Simulation summary

| crystal | space group | case | theory | remark | result | experiment |
|---|---|---|---|---|---|---|
| TiSnTaS6 | P3m1 | - | rVV10 | - | volume 21.1 Å³/atom | - |
| BeZn3S3Se | P3m1 | - | PET-OMAD-S (machine-learned potential) | - | G_VRH 36.58 GPa; Young's modulus E in the Hill approximation 94.54 GPa; c11 126.2 GPa; c12 55.00 GPa; c13 41.69 GPa; c33 153.8 GPa | - |
| Br | I4/mmm | - | r²SCAN+rVV10 | - | volume 28.0 Å³/atom | Br (Cmce): volume 32.25 Å³/atom (80 K, diffraction) |
| Sr2ZrTaO6 | Fm-3m | -1% axial strain in the [110] direction | r2SCAN | - | volume 13.6 Å³/atom | - |
| Ir2RhSe8 | P-1 | - | HSE06 | doubtful: it includes the strain energy of another functional's geometry | formation enthalpy -0.44 eV per atom | - |
| geikielite (MgTiO3) | R-3 | -3% axial strain in the [0001] direction | PBEsol | - | strain energy Es 6.871 meV per atom; σ (uniaxial, tension positive) -7.078 GPa | - |
| Mn3Co2PtNi2 | Fmm2 | - | PBEsol | doubtful | first-shell Pt bond distance (max.) 2.565 Å | - |
| double perovskite La2FeCoO6 | R-3 | -2.25% [0001] uniaxial strain, lateral dimensions fixed | PBEsol | - | maximum local spin moment 3.324 Bohr magnetons; strain energy Es 5.817 meV per atom; σ (uniaxial, tension positive) -7.576 GPa | - |
| Y3Pd4As4 | Immm | constrained to the Y3Co4As4 lattice | vdW-DF3-opt2 | - | density of states within about 0.4 eV of the Fermi energy 0.383 states/eV per atom | - |
| Ta4C3P | R-3m | - | optPBE-vdW | - | volume 12.6 Å³/atom | - |
| NbWMoS6 | P3m1 | +1.5% axial strain in the [11-20] direction | GFN1-xTB (tight binding) | doubtful: it relaxed to a cell whose proportions differ from the given one's by over 8% | volume 16.9 Å³/atom | - |
| Cu3AsS4 | Pm | - | PBEsol | - | formation enthalpy -0.17 eV per atom | Cu3AsS4 (Pmn21): formation enthalpy -172.2 kJ/mol (powder, 298 K, EMF) |
| LaAsO4 | I4_1/amd | - | HSE06 | - | volume 15.0 Å³/atom | - |
| CaRuCuSi2 | I-4m2 | -1.5% biaxial strain in the (001) plane | OFR2 | - | density of states within about 0.2 eV of the Fermi energy 0.538 states/eV per atom; direction-averaged in-plane stress σip (positive for tension) -2.384 GPa | - |
| Fe2Pt3Ni3 | Cm | - | PBEsol | - | net spin moment 1.02 Bohr magnetons per atom | - |
| WReSeS3 | - | sheet, +1% uniaxial strain along the shortest lattice vector | LDA | - | calculated energy gap 0.00 eV | - |
| TiMnPdCd | Pmmm | +0.75% (010) biaxial strain | PBEsol | doubtful | first-shell Ti bond distance (max.) 2.921 Å; out-of-plane strain ε⊥ for the (010) orientation -0.904 % | - |
| ScGaN2 | R-3m | - | PBEsol | without LO-TO splitting | maximum zone-center phonon frequency (no LO-TO splitting) 637 cm^-1 | - |
| C6H22Br4N2Sn | P-1 | at a pressure of 4 GPa | r2SCAN | - | average electron effective mass 1.11 m_e | - |
| InBr | Cmcm | -3% (010) biaxial strain | PBEsol | - | wavenumber of the lowest-lying optical phonon at the Brillouin zone centre (negative if imaginary) 26.05 cm^-1 | - |
| AgInS2 | Ama2 | - | AM05 | - | calculated energy gap 0.00 eV | AgInS2 (phase not stated): band gap 1.87 eV (approximate) |
| Sn2H2Cl4 | P2_1/c | +1% (001) biaxial strain | r²SCAN+rVV10 | - | a-axis lattice constant 7.609 Å; b 6.243 Å; c-axis length 8.720 Å; theoretical density 3.194 g/cm^3; mean nearest-neighbour (NN) spacing 2.023 Å; minimum distance from Cl to its nearest neighbors 2.334 Å | - |
| Zr4C3P | R-3m | - | PET-OMat-S (machine-learned potential) | - | wavenumber of the lowest-lying optical phonon at the Brillouin zone centre (negative if imaginary) 109.0 cm^-1 | - |
| ZrTi2PdNi3P4 | Pm | +1.5% (001) biaxial strain | PBEsol | - | density of states within about 0.4 eV of the Fermi energy 0.458 states/eV per atom; strain energy Es 5.348 meV per atom; direction-averaged in-plane stress σip (positive for tension) 4.173 GPa | - |